Sr2BiTaO6 (Amm2)
functional: WC
formation enthalpy: -2.5 eV per atom

BaSrAs₄O₁₂ (P2/m, #10)
functional: MACE-MPA-0 (machine-learned potential)
formation enthalpy: -1.9 eV per atom

GeSi₉ (R3m, #160)
functional: MS2
remark: doubtful: it includes the strain energy of another functional's geometry
formation enthalpy: 0.0 eV per atom

LaFeO₃ (Pm3̄m, #221)
functional: DFT (PBE)
formation enthalpy: -2.4 eV per atom
expt.: LaFeO3 (Pnma): formation enthalpy -1374 kJ/mol (298 K)

IrGa3 (P42/mnm)
functional: PET-OMat-S (machine-learned potential)
formation enthalpy: -0.4 eV per atom
expt.: formation enthalpy -165 kJ/mol (298 K, direct synthesis calorimetry)

NbPtSe₂Te₂ (P2/m, #10)
functional: rev-vdW-DF2
formation enthalpy: -0.4 eV per atom

heazlewoodite (Ni₃S₂)
functional: TPSS
formation enthalpy: -0.3 eV per atom
expt.: formation enthalpy -216.3 kJ/mol, or -0.4484 eV/atom (hexagonal, 298 K)

VPd₃ (I4/mmm, #139)
functional: SevenNet-l3i5 (machine-learned potential)
formation enthalpy: -0.2 eV per atom

VTa₂NbS₈ (Pmmm, #47)
functional: DFT (PBEsol)
formation enthalpy: -0.9 eV per atom

In₃Ga₂AlSb₆ (Cm, #8)
functional: DFT (PBEsol)
formation enthalpy: -0.1 eV per atom

Co3PdSi4 (R3)
functional: WC
remark: doubtful: it includes the strain energy of another functional's geometry
formation enthalpy: -0.5 eV per atom

CoNiSn2 (Pmm2)
functional: MACE-MPA-0 (machine-learned potential)
remark: doubtful: it relaxed to a cell whose proportions differ from the given one's by over 8%
formation enthalpy: 0.0 eV per atom